DFT results

According to PBE+U, MgAg2FeF7 (No. 46) has a cell length a of 10.46 Å, a b of 7.866 Å and a length of lattice vector c of 7.401 Å.

According to GGA-PBE, In2SbAs (P-4m2) has a cell length a of 4.540 Å, a length of lattice vector c of 6.408 Å, a crystallographic density D_x of 5.360 g/cm^3, a nearest-neighbor distance averaged over all atoms of 2.749 Å, a shortest Sb–neighbor distance in the first coordination shell of 2.840 Å and a d_max from Sb to its first coordination shell of 2.840 Å.

At the GGA-PBEsol level, ZrTiSe4 (P-4m2) (at 2 GPa) shows a cell length a of 4.467 Å, a length of lattice vector c of 6.450 Å, a crystallographic density D_x of 5.870 g/cm^3, a nearest-neighbor distance averaged over all atoms of 2.600 Å, a shortest Se–neighbor distance in the first coordination shell of 2.568 Å and a d_max from Se to its first coordination shell of 3.351 Å.

At the GGA-PBE level, ErCo4B4 (P42/nmc) shows a cell length a of 4.991 Å and a length of lattice vector c of 6.947 Å. In the lab, ErCo4B4 (P42/nmc) shows a = 5.016, c = 6.989 Å (298 K).

At the GGA-PBE level, Ni3Ag3Sn2 (No. 25) (under uniaxial strain of -1.6% in the [001] direction) shows a cell length a of 4.484 Å, a b of 5.712 Å, a length of lattice vector c of 5.039 Å, a crystallographic density D_x of 9.484 g/cm^3, a nearest-neighbor distance averaged over all atoms of 2.697 Å and a shortest Ni–neighbor distance in the first coordination shell of 2.630 Å.

According to GGA-PBEsol, CaSc2Si2 (P4mm) has a cell length a of 4.786 Å, a length of lattice vector c of 6.326 Å, a crystallographic density D_x of 2.134 g/cm^3 and a nearest-neighbor distance averaged over all atoms of 2.671 Å.

According to GGA-PBE, ordered Hf0.25Zr0.75O2 (No. 121) has a cell length a of 5.111 Å, a length of lattice vector c of 10.54 Å, a crystallographic density D_x of 7.000 g/cm^3, a nearest-neighbor distance averaged over all atoms of 2.072 Å, a shortest Hf–neighbor distance in the first coordination shell of 2.063 Å and a d_max from Hf to its first coordination shell of 2.063 Å.

According to GGA-PBE, Nd6Mn4Pt12Pd (No. 139) has a cell length a of 9.711 Å and a length of lattice vector c of 9.741 Å.

At the GGA-PBEsol level, InFeNP (Pmm2) (+1.5% biaxial strain in the (001) plane) shows a cell length a of 3.446 Å, a b of 3.624 Å, a length of lattice vector c of 4.903 Å, a crystallographic density D_x of 5.848 g/cm^3, a nearest-neighbor distance averaged over all atoms of 2.020 Å and a shortest Fe–neighbor distance in the first coordination shell of 1.851 Å.

At the GGA-PBE level, Fe (No. 139) (under uniaxial strain of -1.2% in the [001] direction) shows a cell length a of 2.426 Å, a length of lattice vector c of 3.639 Å, a crystallographic density D_x of 8.662 g/cm^3, a nearest-neighbor distance averaged over all atoms of 2.426 Å, a shortest Fe–neighbor distance in the first coordination shell of 2.426 Å and a d_max from Fe to its first coordination shell of 2.500 Å. When unstrained Fe (α (bcc), Im-3m) is measured, the density is 7.86 g/cm³.

At the GGA-PBEsol level, HfNi2Si2 (No. 139) (under uniaxial strain of -1% in the [001] direction) shows a cell length a of 3.726 Å, a length of lattice vector c of 9.508 Å, a crystallographic density D_x of 8.856 g/cm^3, a nearest-neighbor distance averaged over all atoms of 2.363 Å, a shortest Ni–neighbor distance in the first coordination shell of 2.236 Å and a d_max from Ni to its first coordination shell of 2.236 Å.

According to GGA-PBE, Sn6Bi3I2Cl (C2/m) (at 0.5 GPa) has a cell length a of 7.965 Å, a b of 13.79 Å, a length of lattice vector c of 7.944 Å, a crystallographic density D_x of 6.591 g/cm^3, a nearest-neighbor distance averaged over all atoms of 3.189 Å and an avg. NN distance at the Bi site (6 neighbors) of 3.152 Å.

At the GGA-PBE level, ordered TaAs0.5P0.5 (No. 44) (under uniaxial strain of +0.5% in the [010] direction) shows a cell length a of 3.375 Å, a b of 3.438 Å, a length of lattice vector c of 11.58 Å, a crystallographic density D_x of 11.56 g/cm^3, a nearest-neighbor distance averaged over all atoms of 2.562 Å and a shortest Ta–neighbor distance in the first coordination shell of 2.531 Å.

According to GGA-PBEsol, Nb3CrN4 (No. 44) (-1.5% (010) biaxial strain) has a cell length a of 2.846 Å, a b of 11.22 Å, a length of lattice vector c of 4.900 Å, a crystallographic density D_x of 8.207 g/cm^3, a nearest-neighbor distance averaged over all atoms of 2.122 Å and a shortest Nb–neighbor distance in the first coordination shell of 2.126 Å.

According to PBE+D3(BJ), NbWO4 (No. 187) (+0.5% (0001) biaxial strain) has a cell length a of 2.906 Å, a length of lattice vector c of 9.837 Å, a crystallographic density D_x of 7.865 g/cm^3, a nearest-neighbor distance averaged over all atoms of 2.063 Å, a shortest W–neighbor distance in the first coordination shell of 2.067 Å and a d_max from W to its first coordination shell of 2.067 Å.

At the GGA-PBEsol level, ScInGaN3 (No. 156) shows a cell length a of 3.167 Å, a length of lattice vector c of 7.641 Å, a crystallographic density D_x of 6.791 g/cm^3 and a nearest-neighbor distance averaged over all atoms of 2.206 Å.

At the DFT-LDA level, LaYO3 (No. 8) (+1% (001) biaxial strain) shows a cell length a of 14.53 Å, a b of 3.577 Å, a length of lattice vector c of 8.743 Å, a crystallographic density D_x of 6.176 g/cm^3, a nearest-neighbor distance averaged over all atoms of 2.262 Å and a shortest O–neighbor distance in the first coordination shell of 2.201 Å.

At the GGA-PBEsol level, Pb3SeTe2 (No. 164) shows a cell length a of 4.475 Å, a length of lattice vector c of 10.96 Å, a crystallographic density D_x of 8.352 g/cm^3 and a nearest-neighbor distance averaged over all atoms of 3.141 Å.

At the PBE+U level, K2Ge2Cr2O7 (No. 1) shows a cell length a of 5.646 Å, a b of 5.716 Å and a length of lattice vector c of 8.546 Å.

At the GGA-PBEsol level, MnInAl (No. 69) (-0.8% (010) biaxial strain) shows a cell length a of 5.487 Å, a b of 8.435 Å, a length of lattice vector c of 9.072 Å, a crystallographic density D_x of 6.225 g/cm^3, a nearest-neighbor distance averaged over all atoms of 2.565 Å and a shortest In–neighbor distance in the first coordination shell of 2.659 Å.

According to GGA-PBEsol, ScTaH2 (Pmmm) (-1.5% biaxial strain in the (001) plane) has a cell length a of 2.975 Å, a b of 2.979 Å, a length of lattice vector c of 4.949 Å, a crystallographic density D_x of 8.630 g/cm^3, a nearest-neighbor distance averaged over all atoms of 1.915 Å and a shortest Ta–neighbor distance in the first coordination shell of 1.895 Å.

At the GGA-PBE level, YSc6InN8 (No. 12) (at a pressure of 6 GPa) shows a cell length a of 10.17 Å, a b of 4.558 Å, a length of lattice vector c of 9.059 Å, a crystallographic density D_x of 5.170 g/cm^3, a nearest-neighbor distance averaged over all atoms of 2.228 Å and a shortest Sc–neighbor distance in the first coordination shell of 2.187 Å.

According to GGA-PBEsol, MnFePd3Ni3 (No. 115) (-2% (001) biaxial strain) has a cell length a of 3.605 Å, a length of lattice vector c of 7.571 Å, a crystallographic density D_x of 10.23 g/cm^3, a nearest-neighbor distance averaged over all atoms of 2.537 Å, a shortest Pd–neighbor distance in the first coordination shell of 2.547 Å and a d_max from Pd to its first coordination shell of 2.706 Å.

According to GGA-PBEsol, Fe4Co5Pt (No. 65) (under uniaxial strain of -0.5% in the [001] direction) has a cell length a of 2.810 Å, a b of 4.114 Å, a length of lattice vector c of 19.83 Å, a crystallographic density D_x of 10.33 g/cm^3, a nearest-neighbor distance averaged over all atoms of 2.391 Å and a shortest Fe–neighbor distance in the first coordination shell of 2.363 Å.

According to r2SCAN+D3(BJ), Al4TeSeS2 (P3m1) (at 1.5 GPa) has a cell length a of 3.708 Å, a length of lattice vector c of 15.87 Å, a crystallographic density D_x of 3.327 g/cm^3, a nearest-neighbor distance averaged over all atoms of 2.421 Å, a shortest Te–neighbor distance in the first coordination shell of 2.573 Å and a d_max from Te to its first coordination shell of 2.573 Å.

According to PBE+U, Na4TlVO4 (No. 59) has a cell length a of 6.792 Å, a b of 8.923 Å and a length of lattice vector c of 5.568 Å.

At the GGA-PBEsol level, Hf2TiVO8 (No. 8) shows a cell length a of 12.76 Å, a b of 3.853 Å, a length of lattice vector c of 6.666 Å, a crystallographic density D_x of 6.186 g/cm^3, a nearest-neighbor distance averaged over all atoms of 1.887 Å and a conventional-cell β of 107.0 °.

At the GGA-PBE level, NbMoN2 (No. 164) (under uniaxial strain of +1% in the [0001] direction) shows a cell length a of 2.889 Å, a length of lattice vector c of 5.825 Å, a crystallographic density D_x of 8.554 g/cm^3, a nearest-neighbor distance averaged over all atoms of 2.205 Å, a shortest Nb–neighbor distance in the first coordination shell of 2.233 Å and a d_max from Nb to its first coordination shell of 2.233 Å.

At the GGA-PBE level, Ni20Al3B6 (No. 225) shows a cell length a of 10.46 Å. In the lab, it shows a = 10.48 Å (τ, cF116).

At the PBE+D3(BJ) level, HgClI (No. 115) shows a cell length a of 4.350 Å, a length of lattice vector c of 10.78 Å, a crystallographic density D_x of 5.909 g/cm^3, a nearest-neighbor distance averaged over all atoms of 2.691 Å, a shortest Hg–neighbor distance in the first coordination shell of 2.556 Å and a d_max from Hg to its first coordination shell of 2.826 Å.

At the r²SCAN level, Ba2PdO3 (No. 71) shows a cell length a of 3.844 Å, a b of 4.104 Å, a length of lattice vector c of 13.31 Å, a crystallographic density D_x of 6.784 g/cm^3, a nearest-neighbor distance averaged over all atoms of 2.258 Å and a shortest Pd–neighbor distance in the first coordination shell of 2.052 Å. Measurements on it find a = 3.836, b = 4.08, c = 13.335 Å (powder X-ray diffraction, on the paper's own axes).

At the GGA-PBEsol level, Cd2ZnS3 (No. 5) (+2% (001) biaxial strain) shows a cell length a of 12.94 Å, a b of 5.762 Å, a length of lattice vector c of 7.912 Å, a crystallographic density D_x of 4.649 g/cm^3, a nearest-neighbor distance averaged over all atoms of 2.405 Å and a shortest S–neighbor distance in the first coordination shell of 2.342 Å.